Calculated properties

MgGeO2 in Pmn21 by SevenNet-0 (machine-learned potential) (remark: doubtful: it relaxed to a cell whose proportions differ from the given one's by over 8%) => lowest zone-centre optic mode frequency (negative when imaginary) -64.71 cm⁻¹
trigonal Al8Se5S3 in No. 156 by PBE+D3(BJ) => lowest zone-centre optic mode frequency (negative when imaginary) 15.42 cm⁻¹, mean electronic dielectric constant ε∞ 6.511
tetragonal Ge3SnTi2O9 in No. 123 by DFT (PBE) => lowest zone-centre optic mode frequency (negative when imaginary) -239.8 cm⁻¹
trigonal BeZnO2 in No. 156, uniaxial [1-100] strain of -1% by DFT (PBE) => lowest zone-centre optic mode frequency (negative when imaginary) 176.6 cm⁻¹, mean electronic dielectric constant ε∞ 3.856
monoclinic TiSiO4 in No. 3 by MACE-MPA-0 (machine-learned potential) => lowest zone-centre optic mode frequency (negative when imaginary) 40.62 cm⁻¹
BaSr2MgSn2O8 in P-3m1 by DFT (r2SCAN) => lowest zone-centre optic mode frequency (negative when imaginary) -136.9 cm⁻¹
Al2O3 in R3m by rigid-ion Morse (force field) => lowest zone-centre optic mode frequency (negative when imaginary) 200.6 cm⁻¹
Ba2Ag2CTe in P-6m2 by revPBE+D3(BJ) => lowest zone-centre optic mode frequency (negative when imaginary) -44.43 cm⁻¹
cuprite Cu2O, (001) in-plane biaxial strain of +4.5% by PBE+D3 => lowest zone-centre optic mode frequency (negative when imaginary) 69.99 cm⁻¹
cubic MgTaO3 in No. 221 by CHGNet 0.3.0 (machine-learned potential) => lowest zone-centre optic mode frequency (negative when imaginary) -275.3 cm⁻¹
zinc blende AlP in No. 216, uniaxial [110] strain of -0.8% by DFT (PBEsol) => lowest zone-centre optic mode frequency (negative when imaginary) 435.7 cm⁻¹, mean electronic dielectric constant ε∞ 8.332, direction-averaged n(0) 2.886 [measured: unstrained AlP (F-43m): electronic permittivity = 7.54; unstrained AlP (zincblende, F-43m): refractive index = 3 (298 K)]
trigonal Ge7Sn in No. 156 by PET-OMat-S (machine-learned potential) => lowest zone-centre optic mode frequency (negative when imaginary) 37.45 cm⁻¹
B2NP in C2/m by PET-OMat-S+D3(BJ) (machine-learned potential) => lowest zone-centre optic mode frequency (negative when imaginary) 52.81 cm⁻¹
hexagonal SnGe in No. 186, uniaxial [11-20] strain of +1.6% by DFT (PBE) => lowest zone-centre optic mode frequency (negative when imaginary) 37.27 cm⁻¹
Rb4PtPd in R-3m by DFT (PBEsol) => lowest zone-centre optic mode frequency (negative when imaginary) 32.67 cm⁻¹
rhombohedral CuBiO3 in No. 167 by SevenNet-l3i5 (machine-learned potential) => lowest zone-centre optic mode frequency (negative when imaginary) -187.1 cm⁻¹
Mg2Zn5O7 in R3m by MACE-MPA-0+D3(BJ) (machine-learned potential) => lowest zone-centre optic mode frequency (negative when imaginary) 44.53 cm⁻¹
PbSe in Cmcm by DFT-LDA => lowest zone-centre optic mode frequency (negative when imaginary) 34.08 cm⁻¹
PbTaGe2 in Pmm2 by AM05 => lowest zone-centre optic mode frequency (negative when imaginary) -81.24 cm⁻¹
Ga4P2AsSb in Cm by DFT (PBEsol) => lowest zone-centre optic mode frequency (negative when imaginary) 50.04 cm⁻¹
w-BN in P63mc, +2.25% shear strain between [1-100] and [11-20] by PET-OMAD-S (machine-learned potential) => lowest zone-centre optic mode frequency (negative when imaginary) 442.5 cm⁻¹
rhombohedral Al2AsSb in No. 160 by DFT (PBE) => lowest zone-centre optic mode frequency (negative when imaginary) 61.69 cm⁻¹
trigonal Li2ZrF6 by DFT (PBEsol) => lowest zone-centre optic mode frequency (negative when imaginary) 161.8 cm⁻¹, mean electronic dielectric constant ε∞ 2.366, direction-averaged n(0) 1.538, double refraction (ne − no) 0.011
cubic IrSi in No. 198, uniaxial [001] strain of -0.5% by DFT (PBEsol) => lowest zone-centre optic mode frequency (negative when imaginary) 115.5 cm⁻¹